DFT results

According to WC, Fe3CoAl4 (P4/mmm) has a density of states within about 0.4 eV of the Fermi energy of 0.956 states/eV per atom, a spin polarization near the Fermi level of -49.78 % and a maximum spin magnetic moment on a single atom of 0.723 μ_B.
According to PET-OMat-S (machine-learned potential), Ta2Nb5V5 (P2/m) ((1,1) superlattice) has a VRH shear modulus G of 17.96 GPa, a Hill-averaged Young's modulus of 52.01 GPa, an isotropic Poisson ratio (VRH) of 0.448, a longitudinal acoustic velocity (polycrystalline average) of 4.569 km/s, an isotropic aggregate VS of 1.406 km/s and a Debye temperature (elastic) of 187.4 K.
According to PET-OMAD-S+D3(BJ) (machine-learned potential), Al2SeSBrCl (Pm) ((1,1) superlattice) has a V/N of 24 Å³/atom.
According to hybrid DFT (HSE06), YLuCr2O8 (Pmma) ((2,2) superlattice) has a maximum spin magnetic moment on a single atom of 1.005 μ_B.
According to DFT (LDA), AgIn3As2Se2 (P-4m2) (remark: doubtful: it includes the strain energy of another functional's geometry) has a formation energy from the elements of -0.3 eV per atom.
When Ni (Fm-3m) is measured, the volume is 10.94 Å³/atom (293 K, diffraction). According to DFT (LDA), hcp Ni (P63/mmc) has a V/N of 10 Å³/atom.
At the DFT (LDA) level, BaSrNi2Sn2 (Cm) (1 + 1 superlattice) shows a density of states within about 0.4 eV of the Fermi energy of 0.587 states/eV per atom.
At the DFT (r2SCAN) level, LaYAu2O4 (P-6m2) (2 + 2 superlattice) shows an electron effective mass of 0.54 m_e.
According to WC, Al6N3P2As (Pm) (remark: doubtful: it includes the strain energy of another functional's geometry) has a formation energy from the elements of -0.8 eV per atom.
At the DFT (r2SCAN) level, Mn2Fe4SiGe (P4/mmm) ((1,1) superlattice) shows a density of states within about 0.4 eV of the Fermi energy of 0.504 states/eV per atom, a spin polarization near the Fermi level of -23.71 % and a maximum spin magnetic moment on a single atom of 2.769 μ_B.
At the r²SCAN+D3(BJ) level, a sheet of TaSe2 (two layers, turned 180°, Se over Se) shows a lattice parameter a of 3.487 angstrom, an average distance from each atom to its closest neighbor of 2.591 angstrom, an out-of-plane distance between the outermost atoms of 10.12 angstrom and a centre-to-centre interlayer spacing of 6.857 angstrom.
According to hybrid DFT (HSE06), LuTaN2 (P63/mmc) (remark: doubtful: it includes the strain energy of another functional's geometry) has a formation energy from the elements of -1.6 eV per atom.